Simulation summary

According to r2SCAN, RbAgHfSe₃ (#63) has a bulk elastic modulus of 35 GPa.
At the PBEsol level, Mg2Si (Fm-3m) (temperature: 300) shows a maximum directional κ_lat at room temperature from the phonon BTE with PBEsol force constants of 10.60 W/(m K), an average κL at room temperature without isotope scattering (PBEsol, phonon BTE) of 11.26 W/(m K), a proportion of heat-carrying phonon scattering caused by 4-phonon interactions at room temperature (Peierls-Boltzmann equation, DFT-PBEsol) of 8.2 %, a PBEsol BTE phonon MFP at 50% thermal conductivity accumulation at room temperature of 24.1 nm, a κ_lat (a axis, 300 K, PBEsol BTE) of 10.60 W/(m K) and a PBEsol phonon thermal conductivity in the b direction at room temperature from Boltzmann transport theory of 10.60 W/(m K). Measurements on it find a thermal conductivity of 7.9 W/(m K) (300 K).
According to r2SCAN, MoSi2-type Ti2Zn (I4/mmm) has a ρ(300 K) for 8 nm × 8 nm wire (r2SCAN, SOC-corrected where applicable) of 52.8 μΩ-cm, a Drude relaxation time at room temperature (r2SCAN, with any spin-orbit correction) of 7.1 fs, a phonon contribution to the resistivity at 77 K from Ziman's formula with the r2SCAN functional and any spin-orbit coupling (SOC) correction of 6.51 μΩ-cm, a plasma energy ħω_p calculated with r2SCAN, including any SOC shift of 3.88 eV, a d ln ρe-ph/dT at room temperature (r2SCAN, SOC-corrected where applicable) of 0.372 % per K and a ratio of the resistivity along the least conductive direction to that along the most conductive of 1.37.
At the r2SCAN level, the (11-20) surface of Sc2Pd3Ga (P-3m1) shows a surface energy σ of 1.24 J/m^2.